DFT results

## rutile SnO2 in P42/mnm, (100) surface, 7.2 Å film
HSE06@PBE results
calculated band gap: 2.95 eV
experiment: bulk SnO2 (P42/mnm): band gap 3.6 eV (300 K, optical)

## hexagonal diamond (carbon), (10-10)-oriented surface, 4.4 Å slab, dangling bonds saturated with H
vdW-DF results
ionization energy: 4.04 eV